First-principles data

DFT (LDA) predicts that zinc aluminum selenide [R-3m, rhombohedral] has a volume of 22.8 Å³/atom. Experiment gives ZnAl2Se4 (I-4) a volume of 23.58 Å³/atom (diffraction).
HSE06+D3 gives C6F8O4 [P-1, triclinic] (uniaxial [100] strain of +3%) a volume of 12.6 Å³/atom.
MACE-MPA-0 (machine-learned potential) predicts that Lu3Si7 [Cmmm, orthorhombic] has a volume of 17.7 Å³/atom.
DFT (r2SCAN) gives Cd3Mg2S3Te2 [I-4m2] a volume of 28.1 Å³/atom.
PET-OMat-S (machine-learned potential) gives TaNi3Si2 [C2/m] (remark: without LO-TO splitting) a top optical phonon of 477 cm-1.
DFT (r2SCAN) predicts that SrPtAg4 [P-6m2] has a calculated band gap of 0.00 eV.
MS-B86bl predicts that gallium(II) selenide [Fm-3m, cubic] has a density of states within about 0.2 eV of the Fermi level of 0.422 states/eV per atom and a mean Fermi velocity of 9.700 10⁵ m/s.
PBEsol+DMFT predicts that TaNi5 [P-62m] has a calculated band gap of 0.00 eV.
DFT (PBEsol) predicts that Pd5Ni4 [C2/m, monoclinic] has a volume of 12.9 Å³/atom.
hybrid DFT (HSE06) predicts that WRu2Pt [Amm2, orthorhombic] (-1% equibiaxial strain in (001)) has a calculated band gap of 0.00 eV.
optB88-vdW gives PbSb2O6-type nickel antimonate (at 6 GPa) a net moment of 0.22 μB/atom.
DFT (PBEsol) predicts that NaAu3ZrTe4 [P-42m, tetragonal] has a bulk modulus of 49 GPa.
DFT (r2SCAN) predicts that zinc-blende HgSe [F-43m] (remark: without LO-TO splitting) has a top optical phonon of 115 cm-1. In experiments on it, the highest zone-centre phonon is 133 cm⁻¹ (90 K, Raman scattering).
hybrid DFT (HSE06) predicts that AgCuHgGeTe4 [C2, monoclinic] (C2 configuration) (remark: doubtful: it includes the strain energy of another functional's geometry) has an energy of formation of -0.11 eV/atom.
DFT (PBEsol) predicts that HfRuIn5 [P4/mmm, tetragonal] has a bulk modulus of 98 GPa.
hybrid DFT (HSE06) predicts that yttrium sesquisulfide [P-3m1, trigonal] has an elastic constant C33 of 82.82 GPa, an elastic constant C44 of 41.83 GPa, a Poisson's ratio (Hill average) of 0.397, a longitudinal speed of sound in a polycrystal of 4.880 km/s, a transverse speed of sound in a polycrystal of 2.018 km/s and an elastic Debye temperature of 237.9 K.
HSE06+BSE gives C5H11NO5 [Cc, monoclinic] a binding energy of the lowest direct exciton of 4.110 eV, an energy of the lowest bright exciton of 5.603 eV and a refractive index at 589 nm with excitons of 1.640.
hybrid DFT (HSE06) gives a 2D form of Sn4Se3Te a lattice constant a of 4.282 Å, a lattice constant b of 9.080 Å, a mean distance to the nearest neighbour of 2.733 Å, a height between the outermost atoms of 2.966 Å, a shortest distance from Te to its first shell of neighbours of 2.906 Å and a longest distance from Te to its first shell of neighbours of 3.399 Å.
DFT (PBEsol) gives MgPb2ZnS4 [I-4, tetragonal] (remark: doubtful: the cell's symmetry or starting geometry may have kept it from a lower structure) a hole mass (harmonic mean over directions) of 0.756 m_e.
r2SCAN+D3(BJ) gives BiSb3S3 [R-3m, rhombohedral] (+1% equibiaxial strain in (0001)) a strain normal to the (0001) plane of -1.527 %.
WC predicts that ilmenite magnesium metastannate has a calculated band gap of 2.73 eV. As measured, MgSnO3 (phase not stated) has an optical gap of 3.38 eV (film, direct allowed, spray-deposited from 1:1 Mg:Sn solution, annealed at 500 C, Tauc plot).
PET-OMat-S (machine-learned potential) gives FeTi2Si2 [P4/mbm] a volume of 14.0 Å³/atom.
DFT (PBEsol) gives perovskite potassium magnesium trifluoride [Pm-3m, cubic] a volume of 12.7 Å³/atom. Experimentally, it has a volume of 12.67 Å³/atom (diffraction).
optB88-vdW predicts that Hf2ZrTiO8 [C2/m, monoclinic] has a calculated band gap of 2.53 eV.